As measured, BaZrO3 (Pm-3m) has a Poisson's ratio of 0.237 (polycrystal, 96% dense, 298 K) and a Debye temperature of 544 K (from elastic constants, ultrasonic pulse echo). GGA-PBEsol predicts that cubic BaZrO3 in Pm-3m (started as Amm2) has an energy relative to the Pm-3m phase of 0.01 meV per atom, a Poisson's ratio νH in the Hill approximation of 0.247, a longitudinal wave velocity of the polycrystalline aggregate of 6.875 km s⁻¹, a transverse acoustic velocity vT in polycrystalline form of 3.983 km s⁻¹ and a θD from elastic constants of 537.0 K.
Measurements on CdS (phase not stated) find a band gap of 2.4 eV (direct, bulk). revTPSS gives CdS in P63mc, No. 186 a calculated band gap of 1.24 eV.
PET-OMat-S (machine-learned potential) gives MgAl2S2Se2 in C2, No. 5 a volume per atom of 24.3 Å3/atom.
PBE+D3(BJ) predicts that Ga4N3P in Pmm2 has a volume per atom of 15.1 Å3/atom.
PBEsol+D3 gives SnCuO2 in P4mm, No. 99 a mean density of states in a window of roughly ±0.2 eV centred on EF of 0.437 states/eV per atom and an average Fermi velocity of 3.252 10⁵ m/s.
When unstrained MgSiO3 (enstatite, Pbca) is measured, the band gap is 8.8 eV (300 K, normal-incidence specular reflectance). GGA-PBEsol gives clinoenstatite (MgSiO3) in P21/c, No. 14 (+1.2% uniaxial deformation along [100]) a calculated lowest direct band-gap energy E_dir of 4.621 eV.
Experiment gives GaN (F-43m) a band gap of 3.3 eV (zincblende, low temperature). HSE06+D3(BJ) predicts that zinc-blende GaN in F-43m, No. 216 has a calculated band gap of 3.05 eV.
Experiment gives unstrained AlPO4 (phase not stated) an optical gap of 8.1 eV. HSE06@PBE predicts that AlPO4 tridymite in P63mc, No. 186 (under biaxial strain of -2.4% in the (0001) plane) has a calculated band gap of 7.01 eV.
GGA-PBEsol predicts that rock-salt LaAs (+1.5% uniaxial deformation along [110]) has a frequency of the lowest Γ-point optical mode (negative values denote imaginary frequencies) of 122.2 1/cm.
GGA-PBE gives NbMnN in I-4m2, No. 119 (lattice parameters set to VMnN values) a mean distance to the closest neighbouring atom of 2.002 Å and a mean distance d_avg of the 3 nearest atoms from the Nb site of 2.029 Å.
GGA-PBE predicts that Be12Zr in I4/mmm has a volume per atom of 9.1 Å3/atom.
PBEsol+D3(BJ) gives Ca2SnPBr3 in P4/mmm, No. 123 (remark: doubtful: the k-mesh, or the interpolation on it, may be too coarse) a mean density of states in a window of roughly ±0.2 eV centred on EF of 0.101 states/eV per atom.
PET-MAD-S 1.6 (machine-learned potential) predicts that cubic spinel Ge3N4 (under biaxial strain of +0.75% in the (001) plane) has an energy relative to the unstrained structure of 1.322 meV per atom and an average in-plane stress (σxx + σyy)/2 (tensile > 0) of 2.873 GPa.
SevenNet-0 (machine-learned potential) predicts that LaLuAl2O6 in R32, No. 155 (remark: without LO-TO splitting) has an ω_max(Γ) of 734 1/cm.
PET-MAD-S 1.6+D3(BJ) (machine-learned potential) gives 1T-HfSe2 in P-3m1 (+2.25% shear strain between [11-20] and [0001]) a frequency of the lowest Γ-point optical mode (negative values denote imaginary frequencies) of 110.0 1/cm.
r²SCAN gives an isolated sheet of SbInSeTe2 (lattice parameters set to SbBiSeTe2 values) a calculated lowest direct band-gap energy E_dir of 0.935 eV.